[PBEsol] hexagonal close-packed tantalum: volume = 18.1 A^3/atom [experimental value: Ta (P-421m): volume = 18.41 Å³/atom (diffraction)]
[PET-OMat-S (machine-learned potential)] YbGeP2 (P3m1), at 2 GPa: volume = 24.4 A^3/atom
[PBE] zinc-blende tungsten mononitride: volume = 12.8 A^3/atom [experimental value: WN (P-6m2): volume = 10.23 Å³/atom (diffraction)]
[PBE] LaTiO2S (P4/mmm): volume = 15.4 A^3/atom
[LDA] In3AlO6 (R3), -0.8% biaxial strain in the (0001) plane: volume = 11.2 A^3/atom
[MACE-MPA-0 (machine-learned potential)] Mg3FeSi2O8 (Pmc21): volume = 11.0 A^3/atom
[LDA] In2GaP2Sb (I4mm): volume = 21.4 A^3/atom
[PET-OMAD-S (machine-learned potential)] ordered Cd0.5Zn0.5S (P3m1), +1% strain applied along the [0001] axis: volume = 22.0 A^3/atom
[PBEsol] HfVTi2O8 (Cmm2), (100)-plane biaxial strain: +1%: volume = 10.9 A^3/atom
[PBEsol] KYSn2O6 (Amm2), relaxed from the Cm phase: volume = 13.2 A^3/atom
[PBEsol] CoPt2NiSi4 (Pm): volume = 13.2 A^3/atom
[r²SCAN] B1 iron(II) oxide: volume = 9.7 A^3/atom [experimental value: volume = 10.12 Å³/atom (298 K, diffraction)]